Q: What does HISS give for body-centered tetragonal In (-0.8% axial strain in the [110] direction)?
A: The calculated bandgap is 0.00 eV.
Experimentally, unstrained In (I4/mmm) has a band gap of 0 eV (a metal, no gap).

Q: What does PBEsol give for SbInF6 [R-3]?
A: The calculated bandgap is 2.94 eV.

Q: What does HSE06 give for MgAg2SiSe4 [I-42m] (+3% uniaxial strain along [001])?
A: The calculated bandgap is 1.71 eV.

Q: What does mTASK give for AlGa2P2As [Imm2] ((010) in-plane biaxial strain of +1%)?
A: The calculated bandgap is 2.58 eV.

Task: estimate the PBEsol result for anticotunnite Li2O ((001) in-plane biaxial strain of +2.4%).
Answer: calculated bandgap 5.41 eV
Experiment gives unstrained Li2O (Fm-3m) a band gap of 8.0 eV (single crystal).

Q: What does DD-r2SCANH give for Li2ReBr4Cl2 [P-1] (remark: not the ground state)?
A: The calculated bandgap is 3.61 eV.

Task: estimate the rVV10 result for Bi4SOSe2Cl4 [Cm] (+4.5% axial strain in the [001] direction).
Answer: calculated bandgap 1.39 eV

Q: What does HSE06 give for InNi2Ga [P4/mmm]?
A: The calculated bandgap is 0.00 eV.

Q: What does HSE06 give for PbSb2O6-type SrSb2O6?
A: The calculated bandgap is 4.78 eV.
Experimentally, SrSb2O6 (P-31m) has a band gap of 5.0 eV (powder, optical).

Task: estimate the r2SCAN+rVV10 result for rock salt PbS (shear strain of +4.5% between the [110] and [001] directions).
Answer: calculated bandgap 0.27 eV
When unstrained PbS (Fm-3m) is measured, the band gap is 0.41 eV (bulk).

Task: estimate the TASK result for BiAg3S4 [C2/m] (lattice parameters set to Ag3BiSe4 values).
Answer: calculated bandgap 0.00 eV

Q: What does HSE06 give for WNiO4 [P2/c] (under biaxial strain of +3% in the (100) plane, other dimensions fixed) (remark: not the ground state)?
A: The calculated bandgap is 3.74 eV.
In experiments on unstrained WNiO4 (wolframite, P2/c), the band gap is 2.97 eV.

Task: estimate the HISS result for hP12-WB2 [P6_3/mmc].
Answer: calculated bandgap 0.00 eV
Measurements on WB2 (P63/mmc) find a band gap of 0 eV (metallic, no gap).

Q: What does DD-RSH-CAM give for AlInTe3 [C2/m]?
A: The calculated bandgap is 0.81 eV.

Task: estimate the rVV10 result for NbSnHf2Se8 [P3m1].
Answer: calculated bandgap 0.00 eV

Q: What does SOGGA11 give for ZnCd3Te4 [Amm2]?
A: The calculated bandgap is 1.62 eV.

Q: What does LDA give for Pb2Sn3Si3 [Amm2] (at p = 2 GPa)?
A: The calculated bandgap is 0.00 eV.

Q: What does HSE06 give for MoPt [Pmma] (-1% uniaxial strain along [001])?
A: The calculated bandgap is 0.00 eV.

Q: What does rev-vdW-DF2 give for CdCN2 [R-3m] (+1% biaxial strain in the (0001) plane, other dimensions held)?
A: The calculated bandgap is 2.16 eV.

Task: estimate the HSE06 result for CuNiGe3O8 [Cm].
Answer: calculated bandgap 3.56 eV

Q: What does HISS give for Ge3Bi2S6 [R3m]?
A: The calculated bandgap is 0.00 eV.

Task: estimate the HSE06 result for BiHgOTe [C2].
Answer: calculated bandgap 0.49 eV

Q: What does HSE06 give for AlTaNb [Imma] (lattice parameters set to NbWAl values)?
A: The calculated bandgap is 0.00 eV.

Task: estimate the HSE06 result for SnAuPd4 [C2/m].
Answer: calculated bandgap 0.00 eV

Task: estimate the HSE06 result for Zn3PbTe4 [R3m] (lattice parameters set to HgZn3Te4 values).
Answer: calculated bandgap 1.31 eV

Q: What does r2SCAN+rVV10 give for GeClBr [C2/m]?
A: The calculated bandgap is 2.72 eV.

Q: What does rVV10 give for Sn3HfSSe7 [P3m1] (under biaxial strain of +2.4% in the (0001) plane, other dimensions fixed)?
A: The calculated bandgap is 0.32 eV.

Task: estimate the LDA result for Ge3C [R-3m] (lattice parameters set to Si3C values).
Answer: calculated bandgap 0.00 eV

Task: estimate the PBEsol result for In2AuAg [Fm-3m].
Answer: calculated bandgap 0.00 eV

Q: What does HSE06 give for Zn2HgCd3Te3Se3 [Cm]?
A: The calculated bandgap is 1.09 eV.

Task: estimate the PBEsol result for PdSiGe [Pmn21].
Answer: calculated bandgap 0.00 eV

Task: estimate the HISS result for Zr5GeTa2C2 [I4/mmm].
Answer: calculated bandgap 0.00 eV